Task: estimate the B3LYP result for ordered MoS₁.₅Te₀.₅ (P3m1, no. 156) (+1.5% uniaxial strain along [0001], other dimensions held).
Answer: calculated lowest direct band-gap energy E_dir 1.758 eV

Q: What does PW91 give for NiPtCuAl (F4̄3m, no. 216)?
A: The E_form is -0.44 eV/atom.

Task: estimate the PET-OMat-S (machine-learned potential) result for ordered GeS₀.₅Te₀.₅ (Pm, no. 6) (-0.8% biaxial strain in the (100) plane).
Answer: mean atomic volume 26.5 Å³/atom

Task: estimate the DFT (PBEsol) result for NaCu₂ (Fd3̄m, no. 227) (on the lattice of NaAg2).
Answer: bulk elastic modulus 11 GPa

Measurements on CuGaCl4 (P-42c) find a volume of 24.90 Å³/atom (288 K, diffraction).
Task: estimate the PBE+D3(BJ) result for CuGaCl₄ (C2/m, no. 12).
Answer: mean atomic volume 21.1 Å³/atom

Task: estimate the r2SCAN meta-GGA result for Ru₂AsS (Pmm2, no. 25) (at 5 GPa).
Answer: near-Fermi-level density of states (DOS, window half-width ≈ 0.2 eV) 0.463 states/eV per atom and average band velocity magnitude at E_F 4.039 10⁵ m/s

Task: estimate the DFT-LDA result for Fe₂Pt₃ (R3̄m, no. 166) (-1% biaxial strain in the (0001) plane).
Answer: near-Fermi-level density of states (DOS, window half-width ≈ 0.2 eV) 1.290 states/eV per atom, spin polarization near E_F -26.93 %, largest atomic spin magnetic moment 2.616 μ_B, strain energy per atom 4.615 meV atom⁻¹ and average of the two in-plane principal stresses (tension taken as positive) -2.131 GPa

Task: estimate the PBEsol+D3 result for a freestanding sheet of CdF₂.
Answer: CBM depth below vacuum 4.89 eV

Measurements on PbMoO3 (Pm-3m) find a = 3.999 Å (neutron powder diffraction at room temperature).
Task: estimate the DFT (PBEsol) result for cubic perovskite PbMoO₃.
Answer: ρ 9.318 g/cm^3, ⟨d_NN⟩ 2.150 Å, unit cell dimension a 3.970 Å and average Pb-site bond length (12 nearest neighbors) 2.807 Å

Q: What does r2SCAN meta-GGA give for WS₃ (Pm3̄m, no. 221) (+1.2% biaxial strain in the (111) plane) (remark: without LO-TO splitting)?
A: The highest-frequency Γ mode without LO–TO splitting is 351 cm-1.

Q: What does DFT (PBEsol) give for CsCu₂Br₃ (Cmcm, no. 63) (+0.5% uniaxial strain along [010])?
A: The electron band mass is 0.31 m0.

Task: estimate the MACE-MPA-0 (machine-learned potential) result for Ni₉Pt₂Mn (P4/mmm, no. 123).
Answer: bulk elastic modulus 202 GPa